First-principles data

crystal  symmetry  case  theory  remark  result  experimental value
trigonal Ga2SeS  P-3m1  -  PBE+D3(BJ)  -  a 3.681 Å; unit cell dimension c 15.66 Å; theoretical density 4.527 g cm⁻³; nearest-neighbor distance averaged over all atoms 2.408 Å; mean interlayer d-spacing 7.831 Å  -
hexagonal WMo3S8  P-6m2  Bi_S defect (site 1 of 4), 1 in 24  PBE0  doubtful  total spin moment per cell 1 μ_B  -
Cd2SnO4  Pbam  (010) surface, 14.9 Å film  SevenNet-l3i5 (machine-learned potential)  -  specific surface energy 0.8 J m⁻²  -
Si3C  P-4m2  under +1.2% of biaxial strain in the (001) plane  GGA-PBEsol  -  a 3.454 Å; unit cell dimension c 4.966 Å  -
hexagonal TiN  P6_3/mmc  C_i^0 defect, 36-atom cell, N-rich  SCAN  doubtful: it includes the strain energy of another functional's geometry  ΔE_f 5.8 eV  -
cubic Si4GeC3  P-43m  -  PET-OMat-S (machine-learned potential)  -  Voigt–Reuss–Hill shear modulus 113.5 GPa; Young's modulus (Voigt–Reuss–Hill average) 273.8 GPa; SiGe–SiC mixing energy (F-43m endmembers as reference) 379.3 meV atom⁻¹; Poisson's ratio from the Hill-averaged bulk and shear moduli 0.206; empirically estimated Vickers hardness 17.14 GPa; longitudinal wave velocity of the polycrystalline aggregate 9.271 km s⁻¹  -
monoclinic Ge2SiN4  Cc  Va_Ge^0 defect (site 2 of 2), 28-atom cell  DFT-LDA  -  total spin moment per cell 4 μ_B; largest local magnetic moment (spin contribution) 0.760 μ_B  -
monoclinic In5P3Sb2  Cm  -  r2SCAN meta-GGA  -  a 14.41 Å; lattice parameter b 4.359 Å; unit cell dimension c 10.68 Å  -
orthorhombic YScB4  Pmmm  -  DFT-LDA  -  density of states N(E) averaged over approximately E_F ± 0.4 eV 0.332 states/eV per atom  -
Si2N2O  Cmc21  (010) surface, 11.0 Å film  GGA-PBEsol  -  E_vac − E_VBM 6.6 eV  -
CsCl-type CsI(110) surface  -  9.9 Å film  MACE-MPA-0 (machine-learned potential)  -  specific surface energy 0.1 J m⁻²  -
trigonal CaZn2As2  P-3m1  -  GGA-PBE  -  formation energy from the elements -0.7 eV/atom  -
monoclinic Si4Ge3Sn  Pm  Va_Ge^0 defect (site 1 of 3), under +0.75% of biaxial strain in the (100) plane (on the ordered crystal's own axes), 32-atom cell  GGA-PBE  -  total spin moment per cell 0.004 μ_B; largest local magnetic moment (spin contribution) 0.001 μ_B  -
rhombohedral GaAlP2  R3m  Va_P^0 defect (next to 3 Ga and 1 P), 28-atom cell, from the pure elements  rSCAN  doubtful: it includes the strain energy of another functional's geometry  ΔE_f 2.8 eV  -
monoclinic NbWS2Se2  Cm  ultrathin sheet, 1 layer  PBE+D3(BJ)  -  workfunction 5.6 eV  -
cubic W  Im-3m  -  RPBE  -  volume per atom 16 A^3/atom  volume 15.85 Å³/atom (diffraction)